Computed values

* Sr2TeH2 [I4/mmm, #139]: DFT-PBEsol (remark: without LO-TO splitting) highest-frequency Γ mode without LO–TO splitting 892 1/cm
* ZnCdAt4 [P2/m]: HISS+SOC (remark: doubtful: it includes the strain energy of another functional's geometry) CdAt2–ZnAt2 mixing energy (P-3m1 endmembers as reference) 4.961 meV/atom
* PbCd3Se4 [I-42m]: DFT-r2SCAN volume 31.4 A^3/atom
* MgCdHgSeTe2 [P1, #1]: r2SCAN+D3(BJ) Cd2HgSeTe2–Mg2HgSeTe2 mixing energy (Cm endmembers as reference) -6.820 meV/atom
* LuTaO4 [Cmc2_1, #36]: DFT-HSE06 formation energy -3.27 eV per atom
* AgNO3 [R-3c, #167], [0001]–[11-20] shear strain: +1.5%: r2SCANh calculated smallest valence-to-conduction band gap at the same k-point 3.062 eV
* Ge6SiC [Pm, #6]: GFN1-xTB (tight binding) volume 21.0 A^3/atom
* IrPdO2 [R-3m, #166]: DFT-r2SCAN 300 K lattice-scattering resistivity in the basal plane 15.39 μΩ·cm, phonon-limited resistivity along the c axis at 300 K 633.6 μΩ·cm, λep 0.167, conduction-electron mean free path at 300 K 12.16 nm
* InNiSn [P4_2/mmc, #131]: DFT-HSE06 calculated Eg 0.00 eV
* HfTi2 [P6/mmm, #191], keeping the HfZr2 lattice: DFT-r2SCAN mean density of states in a window of roughly ±0.2 eV centred on EF 0.979 states/eV per atom, average electron speed at the Fermi level 1.838 10⁵ m/s, Drude ħω_p (rms average over x, y and z) 1.553 eV, in-plane Drude plasma frequency 1.595 eV, c-axis Drude plasma frequency 1.464 eV, ρ × λ (directional average) 42.23 10⁻¹⁶ Ω m²
* AgSn3 [R-3m, #166]: OFR2 formation energy 0.12 eV per atom
* Al2Ga2P2BiSb [Pmm2, #25]: vdW-DF3-opt1 mean density of states in a window of roughly ±0.2 eV centred on EF 0.028 states/eV per atom
* IrNi [P4/mmm, #123], keeping the IrRh lattice: N12 magnetic moment per atom 0.00 μB/atom
* NaLi2BiCl6 [R3, #146], keeping the NaLi2BiBr6 lattice: DFT-PBEsol (remark: without LO-TO splitting) highest-frequency Γ mode without LO–TO splitting 324 1/cm
* Ca3La3AlGa2Si3 [C2]: DFT-r2SCAN volume 26.3 A^3/atom
* Ba2ZrGeO6 [P4/mmm]: rigid-ion Morse (force field) B0 182 GPa
* In3GaP3Sb [R3m, #160]: HISS calculated smallest valence-to-conduction band gap at the same k-point 1.164 eV, directionally averaged hole effective mass (harmonic mean) 0.183 m0
* LiCa2AgBr6 [R3, #146], uniaxially strained by +4.5% along [1-100]: DFT-r2SCAN volume 29.3 A^3/atom
* MgCdS2 [P4/mmm]: DFT-PBEsol volume 18.7 A^3/atom
* HfSSe [P3m1, #156]: TASK calculated smallest valence-to-conduction band gap at the same k-point 1.593 eV
* Bi2STeSe [P2/m, #10]: DFT-HSE06 calculated smallest valence-to-conduction band gap at the same k-point 0.692 eV
* KRbCaZn2Se4 [Cm]: TASK (remark: doubtful) directionally averaged hole effective mass (harmonic mean) 0.899 m0
* tetradymite Bi2Te2S: M06-HF calculated smallest valence-to-conduction band gap at the same k-point 5.215 eV; vs experiment: band gap = 0.22 eV (polycrystal, from the Seebeck coefficient against temperature)
* TiNbC [R-3m, #166]: PBEsol+DMFT largest lasting magnetic moment of any d shell in the paramagnetic regime 0.108 μB, largest equal-time local magnetic moment of any d shell 1.699 μB, quasiparticle mass renormalisation 1.114